Calculated properties

Task: estimate the HSE06@PBE result for the (110) face of chalcopyrite silver gallium sulfide (space group I-42d, No. 122) (7.9 Å thick layer).
Answer: ionisation energy 6.74 eV

Q: What does GGA-PBEsol give for the (010) surface of Sc3In2N5 (space group Immm) (9.1 Å film)?
A: The calculated electronic band gap is 1.23 eV.

Task: estimate the GGA-PBEsol result for TiVSi2 (space group Immm, No. 71).
Answer: ΔHf -0.49 eV per atom

In experiments on CdS (phase not stated), the ionisation energy is 6.7 eV (single crystal, (110) face, 1x1 surface).
Q: What does GGA-PBE give for the (110) face of zinc-blende cadmium sulfide (space group F-43m, No. 216) (4.2 Å thick layer)?
A: The ionisation energy is 6.01 eV.

Experimentally, Fe3Sn (P63/mmc) has an ordered moment of 2.27 μB (single crystal, for Fe, 2 K, SQUID saturation magnetisation per Fe).
Task: estimate the GGA-PBEsol result for Fe3Sn (space group Fm-3m, No. 225).
Answer: density of states within about 0.4 eV of the Fermi energy 0.886 states/eV per atom, spin polarization around the Fermi energy -36.84 % and largest atomic spin magnetic moment 2.555 μB

Experiment gives bulk GeO2 (rutile, P42/mnm) a band gap of 4.68 eV (10 K, optical absorption).
Q: What does r²SCAN+D3(BJ)-ATM give for the (110) surface of rutile GeO2 (space group P42/mnm) (6.3 Å film)?
A: The calculated direct gap Eg,dir is 2.644 eV.

Q: What does GGA-PBEsol give for a neutral carbon-site vacancy (V_C) (site 3 of 3) in Hf8C5 (space group R-3m, No. 166) (26-atom simulation cell, C-rich chemical potentials)?
A: The E_f is 2.22 eV.

Experiment gives BN (hexagonal, P63/mmc) a band gap of 5.96 eV.
Q: What does HSE give for w-BN (space group P63mc)?
A: The calculated electronic band gap is 6.54 eV.

Experiment gives SiO2 (amorphous) an electron affinity of 0.9 eV (298 K).
Q: What does PBE0@PBE give for the (100) face of silica (space group I4_1/amd, No. 141) (5.3 Å thick layer)?
A: The CBM depth below vacuum is 2.09 eV.

Q: What does GGA-PBEsol give for CsSnI2Cl (space group P4/mmm, No. 123) (remark: doubtful: the cell and its end members may not have kept one structure)?
A: The CsSnI3–CsSnCl3 mixing energy (Pm-3m endmembers as reference) is 6.872 meV per atom.

Task: estimate the PET-OMAD-S (machine-learned potential) result for Ga2AlP3 (space group P3m1, No. 156).
Answer: volume per atom 20.2 Å3/atom

Task: estimate the PBE+D3(BJ) result for a two-dimensional (2D) nanosheet of SnSSe (space group C2/m, No. 12) (3 ML).
Answer: calculated direct gap Eg,dir 0.856 eV

Task: estimate the GGA-PBEsol result for the (110) face of molybdenum (15.5 Å thick layer).
Answer: density of states within about 0.2 eV of the Fermi energy 0.732 states/eV per atom

Q: What does PBE+D3(BJ) give for phosphorus at the arsenic position (P_As) in vanadyl arsenate (space group Pmn2_1, No. 31) (on 1 of 4 sublattice sites)?
A: The length of lattice vector a is 3.591 Å, the b-axis lattice constant is 4.705 Å, the c is 10.72 Å, the mean dopant-site bond length (CN = 5) is 1.687 Å and the volume change per atom is -1.517 %.

Task: estimate the PET-MAD-S 1.6+D3(BJ) (machine-learned potential) result for In3P2As (space group Imm2, No. 44).
Answer: bulk modulus B 64 GPa

Q: What does GGA-PBE give for a two-dimensional (2D) nanosheet of HfZrS6 (space group Pm, No. 6) (2 ML) (remark: doubtful)?
A: The ionisation energy is 6.08 eV.

Task: estimate the GGA-PBE result for a neutral In-on-Al antisite in In3AlO6 (space group R3) (40-atom cell, from the pure elements) (remark: doubtful).
Answer: E_f 3.70 eV

Q: What does DFT-LDA give for HfZr3Se7S (space group C2, No. 5)?
A: The HfZr3S8–HfZr3Se8 mixing energy (C222 endmembers as reference) is -1.345 meV per atom.

Q: What does GGA-PBEsol give for a neutral zinc-site vacancy (V_Zn) (site 1 of 2) in Hg2ZnTe3 (space group P1, No. 1) (relative to the pure elements, supercell of 24 atoms)?
A: The E_f is 1.74 eV.

Q: What does GGA-PBE give for arsenic at the sulfur position (As_S) in zinc sulfide (space group P3m1, No. 156) (on 1 of 18 sublattice sites) (remark: doubtful: the moment doesn't fit the electron count, so bands are partly filled on this k-mesh)?
A: The total magnetic moment per cell is 0.782 μB and the largest atomic spin magnetic moment is 0.174 μB.

Task: estimate the revPBE result for the (10-10) surface of TiMoN2 (space group P-3m1) (7.4 Å film).
Answer: vacuum work function 3.83 eV

Q: What does r²SCAN give for the (11-20) face of NiAs-type platinum monobismuthide (8.7 Å thick layer)?
A: The density of states within about 0.2 eV of the Fermi energy is 0.475 states/eV per atom.

Task: estimate the r²SCAN+D3(BJ) result for a two-dimensional (2D) nanosheet of 2H-WSSe (2 ML) (remark: doubtful).
Answer: CBM depth below vacuum 3.43 eV

Task: estimate the PET-OMat-S (machine-learned potential) result for Y substituting for Hf in HfPtSe3Te (space group P3m1) (1 in 4) (remark: doubtful: it includes the strain energy of another functional's geometry).
Answer: substitutional energy -0.87 eV